double perovskite Ca2FeOsO6 by HSE06 => calculated band gap 2.23 eV [experimental value: band gap = 1.2 eV]
BaSnGe (#194) by r2SCAN => calculated band gap 0.00 eV